Computed values

Formula, Space group, System, measured, Theory, Remark, Result
Pb, Fm-3m, -, -, AM05, -, DOS near E_F (about ±0.2 eV) 0.493 states/eV per atom; Fermi velocity averaged over the Fermi surface 14.35 10⁵ m/s
N2 Rb1, #139, with the lattice vectors of RbO₂, -, DFT (PBEsol), -, average distance from each atom to its closest neighbor 1.717 Å; avg. 1NN shell distance (N site) 1.167 Å
NaYO₂ (sodium yttrium oxide), #166, -, -, DFT (PBEsol), -, K_0 88 GPa
rock-salt MgSe, Fm-3m, at 1.5 GPa, -, PBEsol on HSE06 bands with spin–orbit coupling, -, orientation-averaged electron mobility at 300 K 156.6 cm²/Vs; directionally averaged hole mobility at 300 K 26.88 cm²/Vs
N1 Ti1 W1, #129, -, -, DFT (PBEsol), -, DOS near E_F (about ±0.2 eV) 0.802 states/eV per atom; arithmetic mean of the Voigt and Reuss shear moduli 106.5 GPa; E_VRH 280.6 GPa; single-crystal elastic constant C11 451.8 GPa; single-crystal elastic constant C12 223.9 GPa; single-crystal elastic constant C13 164.3 GPa
N2 Sc1 Y1, #160, -, -, PET-OMAD-S (machine-learned potential), -, "single-crystal elastic constant C44 31.19 GPa; Poisson's ratio (Voigt–Reuss–Hill average) 0.367; aggregate compressional wave velocity V_P 6.455 km s⁻¹; speed of sound (shear waves, polycrystal) 2.956 km s⁻¹; Debye characteristic temperature from elastic data 393.9 K"
Cu1 Mo1, #123, -, -, DFT (PBEsol), -, formation energy 0.22 eV/atom
Al3 P2 Sb1, #119, (001)-plane biaxial strain: +1.6%, -, HSE06@PBE, -, calculated E_g (direct) 1.804 eV
NaAlSi, P4/nmm, -, "resistivity 1660 μΩ cm (tetragonal anti-PbFCl type, in the basal plane, 300 K, electrical transport)", DFT (PBEsol), doubtful, intrinsic resistivity at 300 K 93.8 uOhm cm
3R-copper aluminum oxide, -, under 12 GPa pressure, "CuAlO2 (delafossite, R-3m) at ambient pressure: a = 2.854, c = 16.926 Å (single crystal, hexagonal setting, single-crystal X-ray diffraction); CuAlO2 (rhombohedral, R-3m) at ambient pressure: density 5.104 g/cm³ (X-ray)", DFT (PBEsol), -, lattice parameter a 2.779 Å; unit cell dimension c 16.76 Å; ρ 5.447 g cm⁻³; average distance from each atom to its closest neighbor 1.839 Å; minimum distance from Cu to its nearest neighbors 1.828 Å; maximum first-shell Cu–neighbour separation r_max 1.828 Å
hexagonal lanthanum oxysulfide, #164, (0001)-plane biaxial strain: +1.6%, unstrained La2O2S (P-3m1): volume 19.70 Å³/atom (diffraction), PBE+D3(BJ), -, average volume per atom 20.0 Å³ per atom
LiF (lithium fluoride), #225, under 5 GPa pressure, LiF (Fm-3m) at ambient pressure: bulk modulus 69.6 GPa, PET-OMAD-S (machine-learned potential), -, K_0 87 GPa
Hf2 N2 S1, #164, -, -, DFT (PBEsol), -, wavenumber of the lowest-lying optical phonon at the Brillouin zone centre (negative if imaginary) 120.4 1/cm; κ_L along the c axis at 300 K 8.290 W m⁻¹ K⁻¹
As2 B3 N1, #156, -, -, optB86b-vdW, -, average volume per atom 11.3 Å³ per atom
PtCuAl2, P-6m2, -, -, DFT (r2SCAN), -, DOS near E_F (about ±0.2 eV) 0.318 states/eV per atom
Mg2SiO4, Fd-3m, -, -, DFT (r2SCAN), doubtful, m_h* (harmonic average over directions) 2.596 m_0
Pd3 Ru1, #221, -, -, DFT (PBEsol), -, formation energy 0.20 eV/atom
ordered Mg₀.₅Cd₀.₅Se, #156, -, -, DFT (PBE), -, average volume per atom 28.4 Å³ per atom
tetragonal LaC2, I4/mmm, -, -, vdW-DF-cx, -, DOS near E_F (about ±0.2 eV) 0.335 states/eV per atom; Fermi velocity averaged over the Fermi surface 7.335 10⁵ m/s
CsSnP, P4/nmm, -, -, RPBE, -, m_h* (harmonic average over directions) 1.192 m_0
Al5 Cu1 Ru1 W1, #123, -, -, DFT (PBEsol), -, formation energy -0.30 eV/atom
B1 strontium telluride, -, -, -, PET-OMAD-S (machine-learned potential), -, average volume per atom 36.1 Å³ per atom
BN (boron nitride), #187, -, BN (F-43m): volume 5.91 Å³/atom (diffraction), optB88-vdW, -, average volume per atom 8.9 Å³ per atom
ordered Sc₀.₅In₀.₅N, #129, -, -, AM05, doubtful: it includes the strain energy of another functional's geometry, formation energy -1.01 eV/atom
Ti2CAl MAX phase, P63/mmc, -, "density 4.1 g/cm³ (211 MAX phase), a = 3.058, c = 13.649 Å (polycrystal)", DFT (PBEsol), -, ρ 4.104 g cm⁻³; average distance from each atom to its closest neighbor 2.285 Å; lattice parameter a 3.038 Å; unit cell dimension c 13.64 Å; avg. NN distance at the Al site (6 neighbors) 2.872 Å
CsAu (cesium auride), #221, (110)-plane biaxial strain: -2.4%, "unstrained CsAu (CsCl type, Pm-3m): density 7.065 g/cm³", DFT (PBEsol), -, ρ 7.926 g cm⁻³; average distance from each atom to its closest neighbor 3.507 Å; minimum distance from Au to its nearest neighbors 3.507 Å; maximum first-shell Au–neighbour separation r_max 3.602 Å; strain perpendicular to the (110) plane 1.531 %
cubic cadmium selenide, #216, -, -, DFT (r2SCAN), -, total energy per atom referenced to the wurtzite (B4) structure 0.07 meV atom⁻¹
SiC (silicon carbide), #156, -, "SiC (4H, P63mc): hole mass 1 m_e (density-of-states)", DFT (PBE), -, m_h* (harmonic average over directions) 0.572 m_0
wurtzite zinc oxide, -, -, "C33 209.5 GPa (300 K), C44 44.3 GPa (wurtzite), Poisson's ratio 0.358 (hexagonal, 293 K, polycrystal average from single-crystal data), longitudinal speed of sound 6.4 km/s (300 K), transverse speed of sound 2.868 km/s (ceramic, conventionally sintered, extrapolated to zero porosity, ultrasonic velocity), Debye temperature 416 K (wurtzite, extrapolated to 0 K)", DFT (PBEsol), -, "single-crystal elastic constant C33 216.3 GPa; single-crystal elastic constant C44 35.29 GPa; Poisson's ratio (Voigt–Reuss–Hill average) 0.377; aggregate compressional wave velocity V_P 5.903 km s⁻¹; speed of sound (shear waves, polycrystal) 2.624 km s⁻¹; Debye characteristic temperature from elastic data 387.3 K"
hcp cadmium, -, (10-10)-plane biaxial strain: -0.75%, -, DFT (PBEsol), -, Fermi velocity averaged over the Fermi surface 13.45 10⁵ m/s; directionally averaged bare plasma frequency 8.128 eV; ρ × λ (directional average) 11.34 10⁻¹⁶ Ω m²; half-trace of the in-plane stress tensor (compression negative) -0.953 GPa
Mo2 Nb1, #139, -, -, DFT (PBE), without LO-TO splitting, highest phonon wavenumber at q = 0 (without LO–TO splitting) 256 1/cm
Cs₂TiCl₆ (cesium hexachlorotitanate), #225, -, "density 3.28 g/cm³ (298 K), a = 10.22 Å (K2PtCl6 type)", DFT (r2SCAN), -, ρ 3.174 g cm⁻³; average distance from each atom to its closest neighbor 2.645 Å; lattice parameter a 10.33 Å; avg. NN distance at the Ti site (6 neighbors) 2.356 Å